Simulation summary

Formula, Space group, System, Theory, Remark, Result, expt.
ordered Zr₀.₅Ti₀.₅Si₂, F222, "ε_[001] = +3%, uniaxial", PET-MAD-S 1.6 (machine-learned potential), -, ΔE vs. the undeformed cell 10.31 meV per atom; uniaxial stress σ (positive in tension) 6.940 GPa, -
MgCo4O5, P3m1, -, PBE+U, -, lattice constant a 3.285 angstrom; c 26.18 angstrom, -
molybdenum disulfide, -, "free-standing 2D crystal, εxx = +3%, other strain components zero, x ∥ shortest lattice vector", PBEsol, without LO-TO splitting, highest-frequency Γ mode without LO–TO splitting 465 cm⁻¹, -
ordered AlSe₀.₆₂₅S₀.₃₇₅, Pm, "+2.4% biaxial strain parallel to (001), zero out-of-plane strain", PBE+D3(BJ), -, hole conductivity effective mass (directional harmonic mean) 0.504 m0; ΔE vs. the undeformed cell 9.975 meV per atom; mean in-plane stress (negative in compression) 2.702 GPa, -
antifluorite rubidium sulfide, Fm3̄m, under 2 GPa, PBEsol, -, mean atomic volume 34.4 Å^3/atom, Rb2S (Fm-3m) at ambient pressure: volume 37.31 Å³/atom (diffraction)
ThSn₃, Pm3̄m, fixed ThRh₃ cell, SevenNet-0 (machine-learned potential), -, softest optical mode frequency at q = 0 (negative if unstable) 154.5 cm⁻¹, -
ordered Si₀.₅Ge₀.₅, P3m1, under 4 GPa, PBE, -, softest optical mode frequency at q = 0 (negative if unstable) 52.55 cm⁻¹, -
ScPb₂TaO₆, Pmm2, (001) in-plane biaxial strain of -0.5%, PBEsol, -, mean atomic volume 13.5 Å^3/atom, -
TiMoN₂, P6̄, "uniaxially strained by -1.5% along [11̄00], zero transverse strain", PBEsol, -, average DOS within approximately ±0.4 eV of the Fermi level 0.181 states/eV per atom; ΔE vs. the undeformed cell 3.933 meV per atom; uniaxial stress σ (positive in tension) -7.940 GPa, -
HfNbCN, P4/mmm, (001) in-plane biaxial strain of +1%, SevenNet-0 (machine-learned potential), -, ΔE vs. the undeformed cell 4.592 meV per atom; mean in-plane stress (negative in compression) 6.183 GPa, -
ordered In₀.₅Ga₀.₅Sb, P3m1, -, PBE, -, bulk elastic modulus 40 GPa, -
Sc₂GeHfO₇, Cm, -, AM05, -, mean atomic volume 13.5 Å^3/atom, -
alpha-tin, -, -, r2SCAN, -, mean atomic volume 35.4 Å^3/atom, volume 34.19 Å³/atom (diffraction)
TaNb3V2C6, C2/m, +0.8% uniaxial strain along [010], PBEsol, -, longest Nb bond length in the first coordination shell 2.260 angstrom; average transverse strain -0.176 %, -
HgBe₄Te₅, I4̄, -, r2SCAN, -, mean atomic volume 24.8 Å^3/atom, -
CuPt-ordered InAlP2, R3m, +1.5% uniaxial strain along [11-20], HSE06@PBE, -, calculated smallest valence-to-conduction band gap at the same k-point 2.076 eV, "Al0.5In0.5P (alloy, F-43m): smallest direct gap 2.61 eV (film, 6e+17 carriers per cm³, p-type cladding layer in laser structure, photoreflectance)"